Calculations on Ta4Pd (No. 69) with HSE yield a density of states within about 0.2 eV of the Fermi level of 0.762 states/eV per atom. With r²SCAN0, we obtain for ZnMn3O7 (No. 148) (remark: not the ground state) a computed widest gap near the Fermi level of 4.734 eV, a computed gap between filled and empty levels of 4.734 eV and a largest spin moment on one atom of 2.757 μB. With rVV10, we obtain for HfZrTi2S8 (No. 12) a formation energy of -1.55 eV/atom. Calculations on Ba2Sr3Ca4 (No. 12) with MACE-MPA-0 (machine-learned potential) yield a formation energy of 0.02 eV/atom. Calculations on a neutral As-site vacancy (site 1 of 4) in Ga2PAs (No. 1) (32-atom cell) with GGA-PBEsol yield a computed widest gap near the Fermi level of 0.253 eV and a computed gap between filled and empty levels of 0.000 eV. As measured, undoped Ga2PAs (alloy, F-43m) has a band gap of 2.0 eV (300 K). Calculations on the neutral Ge self-interstitial in V10Ge7 (No. 162) (34-atom cell) with GGA-PBEsol yield a density of states within about 0.4 eV of the Fermi level of 0.828 states/eV per atom. With GGA-PBEsol, we obtain for Mg4ZnSe5 (No. 119) an elastic constant C13 of 44.27 GPa, an elastic constant C33 of 66.04 GPa, an elastic constant C44 of 23.53 GPa, a Poisson's ratio (Hill average) of 0.350, a longitudinal speed of sound in a polycrystal of 4.492 km/s and a transverse speed of sound in a polycrystal of 2.155 km/s. With PET-OMAD-S (machine-learned potential), we obtain for ZrTi2Si2 (No. 127) a formation energy of -0.83 eV/atom. With vdW-DF-C09, we obtain for Sr3Ag2 (No. 148) a density of states within about 0.4 eV of the Fermi level of 0.684 states/eV per atom. With rVV10, we obtain for substitutional Br on the Te site in Pt2Se3Te (No. 10) (1 in 4) a density of states within about 0.4 eV of the Fermi level of 0.380 states/eV per atom. With HSE06@PBE, we obtain for the (100) face of tetragonal CsAuBr3 perovskite (No. 139) (3.8 Å film) an ionization energy of 6.47 eV. With GGA-PBEsol, we obtain for iridium(VI) oxide (No. 167) a computed band gap of 0.00 eV. Calculations on a neutral I-site vacancy (next to 2 Ga, 3 K and 1 Na) in K2NaGaI4 (No. 10) (32-atom cell, from the pure elements) with GGA-PBEsol yield a formation energy of 3.26 eV. Calculations on Cu substituting for Rh (14-fold site) in Rh3NiAl4 (P4/mmm) (1 in 12) with r²SCAN+rVV10 yield a density of states within about 0.4 eV of the Fermi level of 0.334 states/eV per atom. With r²SCAN, we obtain for substitutional Ti on the Nb site in Nb2Ru6B (No. 225) (1 in 8) a substitution energy of -0.11 eV. Calculations on the (110) surface of AgCu7 (P4/mmm) (7.4 Å film) with HSE (remark: doubtful: it includes the strain energy of another functional's geometry) yield a surface energy of 1.26 J/m2.